Task: estimate the SevenNet-0 (machine-learned potential) result for Cd2SeSO8 (space group Amm2).
Answer: Hill-averaged shear modulus GH 20.52 GPa and Hill-averaged Young's modulus 54.11 GPa

Task: estimate the PBEsol result for Y2Pd2Pb (space group P4/mbm) (under uniaxial strain of +1% in the [001] direction).
Answer: average volume per atom 22 Å³/atom
In experiments on unstrained Y2Pd2Pb (P4/mbm), the volume is 21.95 Å³/atom (diffraction).

Task: estimate the PBEsol result for Co3IrSi4 (space group R3).
Answer: ΔHf -0.7 eV/atom

Q: What does PET-MAD-S 1.6 (machine-learned potential) give for Zr3Sc (space group Pm-3m) (+3.38% shear strain between [110] and [001])?
A: The strain energy Es is 3.030 meV per atom and the shear stress component is 1.252 GPa.

Task: estimate the MACE-MPA-0 (machine-learned potential) result for Ta2S5 (space group Cmmm).
Answer: average volume per atom 25 Å³/atom

Task: estimate the PBEsol result for In2Ga3Sb5 (space group R3m) (remark: doubtful).
Answer: density of states N(E) averaged over approximately EF ± 0.2 eV 0.028 states/eV per atom

Q: What does PET-OMAD-S (machine-learned potential) give for SrTiSi2 (space group Pmc21) (remark: without LO-TO splitting)?
A: The highest Γ-point phonon frequency is 416 cm^-1.

Task: estimate the PBE result for AuAsS (space group Pnma).
Answer: theoretical density 7.095 g cm⁻³, mean distance to the closest neighbouring atom 2.356 angstrom, lattice constant a 11.95 angstrom, b 4.105 angstrom, length of lattice vector c 5.801 angstrom and average distance from the Au site to its 4 nearest neighbors 2.533 angstrom

Q: What does PBEsol give for InScO3 (space group R32) (remark: without LO-TO splitting)?
A: The highest Γ-point phonon frequency is 611 cm^-1.

Q: What does r²SCAN give for In2NP (space group P3m1) ((10-10)-plane biaxial strain: -0.8%)?
A: The average volume per atom is 20 Å³/atom.

Q: What does SCAN give for chalcopyrite CdGeAs2 (space group I-42d) ((001)-plane biaxial strain: +0.75%)?
A: The strain energy Es is 0.593 meV per atom and the ⟨σ∥⟩ (tension positive) is 0.604 GPa.

Task: estimate the r²SCAN result for stannite Cu2HgGeS4 (space group I-42m) (under uniaxial strain of +0.75% in the [110] direction).
Answer: strain averaged over the two transverse directions -0.241 %